Within DFT-PBE, HfGeSi2O8 in P2/m is found to have a volume of 10 Å3/atom.
Within r2SCAN+D3(BJ), ordered Ti0.5Zr0.5S2 in P-3m1 is found to have a volume of 21 Å3/atom.
Within PET-OMat-S+D3(BJ) (machine-learned potential), PbSnAs2 in R3m is found to have a volume of 34 Å3/atom.
ordered NiGe0.5Si0.5 in Pmc2_1 ((001) biaxial strain, ε = +1.2%) was studied in MACE-MPA-0 (machine-learned potential), where its volume equals 13 Å3/atom.
Within DFT-r2SCAN, Zr4HfSe10 in Immm is found to have a volume of 24 Å3/atom.
Within DFT-PBEsol, Hf8C3N3 in C2/m ((001) biaxial strain, ε = +1%) is found to have a volume of 14 Å3/atom.
Within rigid-ion Morse (force field), Li6CoO4 in P42/nmc is found to have a volume of 9 Å3/atom.
As measured, unstrained Li4GeO4 (Cmcm) has a volume of 9.60 Å³/atom (diffraction). lithium orthogermanate (Li4GeO4) in P-1 ((001) biaxial strain, ε = -1%) was studied in DFT-PBEsol, where its volume equals 10 Å3/atom.
In experiments on unstrained GdScO3 (Pnma), the volume is 12.47 Å³/atom (diffraction). Within MACE-MPA-0+D3(BJ) (machine-learned potential), gadolinium scandate (GdScO3) in Pnma ((001) biaxial strain, ε = +2%) is found to have a volume of 13 Å3/atom.
In the lab, AuCu3 (Pm-3m) shows a volume of 13.08 Å³/atom (diffraction). Within DFT-PBE, L12 AuCu3 is found to have a volume of 14 Å3/atom.
Bi4PO4I in C2/m was studied in DFT-PBE, where its volume equals 21 Å3/atom.
HfZrN in Cmmm ([010] axis strained uniaxially by +1%) was studied in DFT-PBEsol, where its volume equals 15 Å3/atom.
Within MACE-MPA-0 (machine-learned potential), Ti3Co3PbSi2 in P-62m is found to have a volume of 15 Å3/atom.
Within MACE-MPA-0+D3(BJ) (machine-learned potential), HfSiN2O in Cc is found to have a volume of 15 Å3/atom.
TiWSi4 in F222 ((001) biaxial strain, ε = -0.8%) was studied in DFT-PBEsol, where its volume equals 13 Å3/atom.
In2GaAlO6 in R3 ((0001) biaxial strain, ε = +0.8%) was studied in DFT-PBE, where its volume equals 11 Å3/atom.
When CdTe (F-43m) at ambient pressure is measured, the volume is 34.01 Å³/atom (diffraction). hexagonal cadmium telluride (at 0.5 GPa) was studied in PET-OMat-S (machine-learned potential), where its volume equals 36 Å3/atom.
Within optB86b-vdW, PbSnSSe in Pmm2 (-2.25% biaxial strain in the (001) plane) is found to have a volume of 27 Å3/atom.
Within DFT-r2SCAN, LuYAl2O6 in P4/mmm is found to have a volume of 10 Å3/atom.
In the lab, Co3Se4 (C2/m) shows a volume of 16.29 Å³/atom (diffraction). Co3Se4 in C2/m was studied in DFT-PBEsol, where its volume equals 15 Å3/atom.
Hf2GeSiO8 in Pm was studied in DFT-PBEsol, where its volume equals 10 Å3/atom.
Ti3NbC4 in P-43m ([110] axis strained uniaxially by -1%) was studied in DFT (LDA), where its volume equals 13 Å3/atom.
Within r2SCAN+rVV10, La2TiFeO6 in P4/mmm (at 5 GPa) (remark: doubtful) is found to have a volume of 12 Å3/atom.
Within optB88-vdW, TiHf2O6 in C222 is found to have a volume of 23 Å3/atom.